When Zn2Ag2MgSr (P-3m1, #164) is calculated with AM05, the E_form is -0.2 eV/atom.
When GaCoS (Pmn21, #31) is calculated with r²SCAN, the E_form is -0.3 eV/atom.
When B1 PbS is calculated with RPA@r²SCAN (remark: doubtful: it includes the strain energy of another functional's geometry), the E_form is -0.7 eV/atom. When PbS (Fm-3m) is measured, the formation enthalpy is -100.4 kJ/mol (298 K).
We ran optB86b-vdW on Pt3S2Se2Te2 (Cm, #8) (remark: doubtful: it includes the strain energy of another functional's geometry) and found that its E_form is -0.4 eV/atom.
We ran RPA@PBEsol on Heusler InCo2Fe (Fm-3m, #225) (remark: doubtful: it includes the strain energy of another functional's geometry) and found that its E_form is 0.0 eV/atom.
We ran r²SCAN on Mo3TaHf2 (P4mm, #99) and found that its E_form is -0.1 eV/atom.
When SnAl2SrO6 (R3, #146) is calculated with r²SCAN, the E_form is -2.8 eV/atom.
We ran SevenNet-0 (machine-learned potential) on GaTiSc2O (P4/mmm, #123) (remark: doubtful: it relaxed to a cell whose proportions differ from the given one's by over 8%) and found that its E_form is -1.5 eV/atom.
We ran HSE on Al4Cu (R-3m, #166) (remark: doubtful: it includes the strain energy of another functional's geometry) and found that its E_form is 0.0 eV/atom.
We ran r²SCAN on Ca4AsSe2Cl (I4/mmm, #139) and found that its E_form is -2.1 eV/atom.
We ran r²SCAN on Y2Zr2GeSi (P4mm) and found that its E_form is -0.8 eV/atom.
We ran optB88-vdW on HfAg5 (P4/mmm) and found that its E_form is 0.0 eV/atom.
When LiAgGa2S4 (I-42m) is calculated with r²SCAN+D3(BJ) (remark: doubtful: it includes the strain energy of another functional's geometry), the E_form is -1.0 eV/atom.
When Bi2HgMgLi2 (P-4m2, #115) is calculated with r²SCAN, the E_form is -0.4 eV/atom.
When RbICl2 (P63/mmc, #194) is calculated with MACE-MPA-0 (machine-learned potential), the E_form is -1.3 eV/atom. When RbICl2 (Pnma) is measured, the formation enthalpy is -491.3 kJ/mol, or -1.273 eV/atom (powder, reaction calorimetry with aqueous silver nitrate).
When ZrGe4SiN8 (R3m, #160) is calculated with PET-OMat-S (machine-learned potential), the E_form is -0.3 eV/atom.
When Sr2ZnCd3Ga2Si2 (C2) is calculated with PET-OMat-S (machine-learned potential), the E_form is -0.3 eV/atom.
When In3PSb2 (P3m1, #156) is calculated with rev-vdW-DF2, the E_form is -0.1 eV/atom.
We ran GGA-PBEsol on InGaAl2SbAs3 (Cm) and found that its E_form is -0.2 eV/atom.
When Al5Ni4Co (P4/mmm, #123) is calculated with rSCAN, the E_form is -0.7 eV/atom.
We ran GGA-PBEsol on Nb4CN3 (P2/m, #10) and found that its E_form is -1.1 eV/atom.
When WGe2 (I4/mmm, #139) is calculated with SOGGA11, the E_form is 0.0 eV/atom.
When MgSr5Se4S2 (C2/m, #12) is calculated with PBEsol+D3(BJ) (remark: doubtful: it includes the strain energy of another functional's geometry), the E_form is -2.0 eV/atom.
We ran r²SCAN+SOC on Bi3In2Ga3Sb2 (C2, #5) (remark: doubtful: it includes the strain energy of another functional's geometry) and found that its E_form is -0.1 eV/atom.
When Pt2Si (P-62m, #189) is calculated with GGA-PBEsol, the E_form is -0.7 eV/atom. Experiment gives Pt2Si (I4/mmm) a formation enthalpy of -213.4 kJ/mol.
When Ag2KSbSe4 (I-42m, #121) is calculated with BEEF-vdW, the E_form is -0.4 eV/atom.
When InAgY4 (P4/mmm, #123) is calculated with MACE-MPA-0 (machine-learned potential), the E_form is -0.3 eV/atom.
When MoTaAs2 (Imm2, #44) is calculated with rSCAN, the E_form is -0.4 eV/atom.
When Ga3InN3Sb (P3m1, #156) is calculated with r²SCAN, the E_form is -0.1 eV/atom.
We ran r²SCAN on ZnAuRhZr (I-4m2, #119) and found that its E_form is -0.6 eV/atom.
We ran rev-vdW-DF2 on W2Ca3As6 (I4/mmm, #139) and found that its E_form is -0.4 eV/atom.
We ran SCAN+rVV10 on Co2SiGe2 (P-3m1, #164) and found that its E_form is -0.2 eV/atom.